First-principles data

Formula, Symmetry, Case, experiment, Method, Remark, Result
RaTaO3, Pm-3m, -, -, r2SCAN, -, bulk modulus 191 GPa
PbSeO3, P21/m, -, -, GLLB-SC, -, calculated excess of the least direct gap over the band gap in GLLB-SC 0.00 eV
Rb4Pd, Cmcm, -, -, r2SCAN+rVV10, -, shear modulus 2 GPa; Young's modulus 6 GPa
tetragonal MgRuPdSb, P4/nmm, -, -, r2SCAN, -, formation energy -0.39 eV/atom
monoclinic LiMg2Be8AlN8, C2/m, gap: G0W0, -, "r2SCAN with the gap of G₀W₀@r2SCAN, with independent particles", -, highest principal long-wave refractive index 2.05; energy of the single oscillator that stands for its dispersion 11.5 eV
monoclinic YPdCu2AuPb, Cm, -, -, r2SCAN, -, volume 17.8 Å³/atom
rhombohedral BiSb2Te4, R-3m, -, -, vdW-DF-cx, -, density 7.25 g/cm³; states at Fermi level 0.479 per eV per atom
rhombohedral Mg2InB2, R-3m, -, -, r2SCAN+rVV10, -, volume 14.4 Å³/atom
cubic TmGaF6, Fm-3m, -, -, "HSE06 with spin-orbit coupling where it matters, over all directions", without spin-orbit coupling, electron effective mass 0.57 m_e
tetragonal HfSiO4, I4_1/amd, temperature: 300, "thermal conductivity 13.3 W/(m K) (polycrystal, 97.6% dense, 303 K, laser flash and hot disk)", "Boltzmann equation in PET-MAD, on a structure that the potential relaxed and DFT didn't", -, "mean lattice thermal conductivity at 300 K by the Boltzmann equation in a learned potential 21.42 W/(m K); lattice thermal conductivity in its best direction at 300 K by the Boltzmann equation in a learned potential 26.69 W/(m K); lattice thermal conductivity in its worst direction at 300 K by the Boltzmann equation in a learned potential 18.78 W/(m K); ratio of the best direction's lattice thermal conductivity to the worst's at 300 K by the Boltzmann equation in a learned potential 1.42; mean lattice thermal conductivity with one isotope of each element at 300 K by the Boltzmann equation in a learned potential 21.58 W/(m K); mean width of the phonons, as a share of their frequency, at 300 K by the Boltzmann equation in a learned potential 0.95 %"
rhombohedral WBO3, R-3c, "temperature: 300, mass of: W, mass: 52.0", -, "Boltzmann equation in r2SCAN+U, with W's mass set to 52", without scattering by spins, "mean lattice thermal conductivity at 300 K by the Boltzmann equation in r2SCAN+U, with one element's mass changed 40.39 W/(m K); lattice thermal conductivity in its best direction at 300 K by the Boltzmann equation in r2SCAN+U, with one element's mass changed 40.95 W/(m K); lattice thermal conductivity in its worst direction at 300 K by the Boltzmann equation in r2SCAN+U, with one element's mass changed 39.26 W/(m K); ratio of the best direction's lattice thermal conductivity to the worst's at 300 K by the Boltzmann equation in r2SCAN+U, with one element's mass changed 1.04; mean lattice thermal conductivity with one isotope of each element at 300 K by the Boltzmann equation in r2SCAN+U, with one element's mass changed 40.88 W/(m K); lattice thermal conductivity along a at 300 K by the Boltzmann equation in r2SCAN+U, with one element's mass changed 40.95 W/(m K)"
cubic CsCuTeSe3, P2_13, -, -, r2SCAN, -, density 4.24 g/cm³; energy above competing phases 4 meV/atom; cohesive energy 2.93 eV/atom
cubic ordered Mg0.25Cd0.75Au, Im-3m, -, -, r2SCAN, -, formation energy -0.30 eV/atom
Cs4Dy3BiSe2S6, R-3m, (02-21) surface, -, r2SCAN, -, surface energy 0.43 J/m2
hexagonal LiTaO2, P6_3/mmc, temperature: 300, -, r2SCAN, -, lattice thermal conductivity along c at 300 K by the Boltzmann equation in r2SCAN 8.03 W/(m K)
cubic TiW3, Fm-3m, -, -, r2SCAN, -, volume 15.8 Å³/atom